First-principles data

| formula | symmetry | case | method | remark | result | experimental value |
|---|---|---|---|---|---|---|
| monoclinic BaBiO₃ | C2/m | +1% biaxial strain in the (001) plane | SevenNet-l3i5 (machine-learned potential) | without LO-TO splitting | highest phonon wavenumber at q = 0 (without LO–TO splitting) 449 cm⁻¹ | unstrained BaBiO3 (breathing-distorted perovskite, C2/m): highest zone-centre phonon 565 cm⁻¹ (Raman scattering) |
| Cd3Mg2Se5 | R3m | +1.2% shear strain between [1-100] and [11-20] | DFT-PBEsol | without LO-TO splitting | highest phonon wavenumber at q = 0 (without LO–TO splitting) 303 cm⁻¹ | - |
| Zr2Mo2C3 | R-3m | - | r2SCAN+rVV10 | - | heat of formation -0.65 eV per atom | - |
| LuAuOSe | Cmme | - | DFT-PBEsol | doubtful | hole effective mass m_h* harmonically averaged over directions 0.231 m₀ | - |
| VRu₂Cd | Fm3̄m | at 10 GPa | hybrid DFT (HSE06) | - | softest optical mode frequency at q = 0 (negative if unstable) 136.3 cm⁻¹ | - |
| Zr₇TiN₄ | Imm2 | - | DFT (r2SCAN) | - | volume per atom 15.7 Å³/atom | - |
| InSbO₃ | R3m | at 6 GPa | DD-PBE0 | - | computed bandgap energy 5.26 eV | - |
| K₂PdO₂ | Immm | - | hybrid DFT (HSE06) | - | computed lowest direct band-gap energy E_dir 3.552 eV | - |
| Ni₃AuIn₄ | Im3̄m | - | DFT (r2SCAN) | - | volume per atom 16.4 Å³/atom | - |
| ScGeNO₂ | Imma | - | BLYP | - | hole effective mass m_h* harmonically averaged over directions 0.696 m₀ | - |
| Mg₃SSe₂ | Immm | +1% biaxial strain in the (001) plane | DFT (r2SCAN) | - | strain energy per atom 1.802 meV/atom; direction-averaged in-plane stress σ_ip (positive for tension) 1.516 GPa | - |
| MgSc₂Pd₃ | P4/mmm | at 2.5 GPa | hybrid DFT (HSE06) | - | computed bandgap energy 0.00 eV | - |
| Ga2SeS | R3m | +0.5% uniaxial strain along [1-100] | r2SCAN+D3(BJ) | - | strain energy per atom 0.185 meV/atom; uniaxial normal stress (compression negative) 0.513 GPa | - |
| LaCu₂InO₄ | P3̄m1 | - | DFT-PBEsol | - | hole effective mass m_h* harmonically averaged over directions 1.892 m₀; G_H 23.17 GPa; VRH-averaged elastic modulus E 65.05 GPa; C11 141.8 GPa; C12 77.94 GPa | - |
| InAl₄P₄Sb | R3m | -3% uniaxial strain along [11-20] | PET-OMat-S (machine-learned potential) | - | strain energy per atom 6.332 meV/atom; uniaxial normal stress (compression negative) -2.863 GPa | - |
| La₂Lu₂PSbBi₂ | P2/m | - | PET-OMAD-S (machine-learned potential) | - | Debye temperature derived from elastic moduli 146.5 K | - |